Simulation summary

When Tl$_2$HfBr$_4$F$_2$ (C2/m, #12) is calculated with HSE06, the calculated minimum direct band gap is 4.38 eV, the calculated E$_g$ (with SOC) is 4.11 eV and the calculated direct gap E$_g$,dir with spin-orbit coupling included is 4.35 eV. We ran HSE06 on C10H18Cu2N4O10 (P-1) and found that its calculated minimum direct band gap is 4.12 eV. When Ba$_2$LaUO$_6$ (R$\bar{3}$, #148) is calculated with HSE06, the calculated minimum direct band gap is 3.95 eV. We ran HSE06 on K$_2$PbTh$_2$Te$_6$ (C2/m, #12) and found that its calculated minimum direct band gap is 2.61 eV, its calculated E$_g$ (with SOC) is 2.29 eV and its calculated direct gap E$_g$,dir with spin-orbit coupling included is 2.48 eV. We ran HSE06 on Sc$_2$PoS$_2$ (Immm, #71) and found that its calculated minimum direct band gap is 1.60 eV, its calculated E$_g$ (with SOC) is 0.71 eV and its calculated direct gap E$_g$,dir with spin-orbit coupling included is 1.29 eV. We ran r2SCAN+U+rVV10 on HgMn4Br8 (R-3m) and found that its calculated minimum direct band gap is 2.97 eV and its calculated E$_g$ (with SOC) is 2.80 eV. We ran HSE06 on SrGdAuTe$_3$ (Cmcm, #63) and found that its calculated minimum direct band gap is 1.37 eV and its calculated E$_g$ (with SOC) is 0.99 eV. We ran HSE06 on BaSrCu$_2$O$_4$ (P4/mmm, #123) and found that its calculated minimum direct band gap is 2.26 eV. We ran HSE06 on Li$_2$FeTiO$_4$ (Cc, #9) and found that its calculated minimum direct band gap is 1.52 eV. Experiment gives Te0.2Se0.8 (alloy, P3121) a band gap of 1.53 eV (film, transmittance and reflectance). When TeSe$_4$ (Cc, #9) is calculated with HSE06, the calculated minimum direct band gap is 1.31 eV, the calculated E$_g$ (with SOC) is 1.11 eV and the calculated direct gap E$_g$,dir with spin-orbit coupling included is 1.15 eV. When MgRuF$_6$ (P$\bar{3}$1c, #163) is calculated with HSE06, the calculated minimum direct band gap is 2.48 eV. When Sr$_2$CdO$_2$Br$_2$ (C2/m, #12) is calculated with r2SCAN, the calculated minimum direct band gap is 3.90 eV.